{"formula": "BiCu3Se4", "sg": "I-42m", "xc": "r2SCAN", "formation energy [eV/atom]": -0.23}
{"formula": "Rh3Sb2(10-11) surface", "sg": "P-6m2", "xc": "r2SCAN", "surface energy [J/m2]": 1.17}
{"formula": "strontium metaniobate", "sg": "P21/c", "observed": "band gap = 4.18 eV (powder, UV-vis diffuse reflectance absorption edge)", "xc": "DD-r²SCANH with spin-orbit coupling", "calculated band gap [eV]": 5.28}
{"formula": "CaScSb(001) surface", "sg": "I4/mmm", "xc": "r²SCAN+rVV10", "work function [eV]": 2.10}
{"formula": "MgZnNiMnTi4O12", "sg": "P1", "xc": "r²SCAN+U", "bulk modulus [GPa]": 186}
{"formula": "BaSrLa8Si6O26", "sg": "P3", "xc": "r2SCAN", "shear modulus [GPa]": 55, "Young's modulus [GPa]": 144}
{"formula": "Sc2SeS2", "sg": "Immm", "xc": "r²SCAN+rVV10", "shear modulus [GPa]": 39, "Young's modulus [GPa]": 97}
{"formula": "Ba2ThO4(110) surface", "sg": "Pbam", "xc": "r2SCAN", "ionization energy [eV]": 3.04}